- KBa2As in Cmcm: r²SCAN+rVV10 volume 44 Å³ per atom
- rubidium indium diselenide in I4̄2d, #122: r2SCAN volume 34 Å³ per atom [experiment: RbInSe2 (C2/c): volume 32.77 Å³/atom (diffraction)]
- ordered chalcopyrite zinc tin phosphide: HSEsol volume 22 Å³ per atom
- cristobalite-type boron arsenate in I4̄, #82: r²SCAN+rVV10 volume 11 Å³ per atom [experiment: volume 11.26 Å³/atom (diffraction)]
- Bi6MoO9Cl6 in C2/m: r²SCAN+D4 volume 18 Å³ per atom
- I-Cu2WS4 in I-42m: r²SCAN+rVV10 volume 21 Å³ per atom
- H₂O₄Rb₂Ti in C2/c, #15: HSE06 volume 17 Å³ per atom
- B₈Hf₅Pb₂ in P6̄m2, #187: r2SCAN volume 13 Å³ per atom
- Al₂O₉Sc₄ in P2₁/c, #14: PBEsol volume 11 Å³ per atom
- Pt₂Sc in I4₁/amd, #141: r2SCAN volume 16 Å³ per atom
- Be₃H₉La in P1, #1: r2SCAN volume 9 Å³ per atom
- Cs₃KO₆Te₂ in P321, #150: r²SCANh volume 24 Å³ per atom
- Hf₂O₆Pb in P321, #150: r2SCAN volume 13 Å³ per atom
- S₄SiTh in I4₁/acd, #142: r2SCAN volume 24 Å³ per atom
- LaNiC2 in Amm2: PBEsol volume 13 Å³ per atom
- cubic SrTiO3 in Pm-3m: r2SCAN volume 12 Å³ per atom [experiment: volume 11.85 Å³/atom (diffraction)]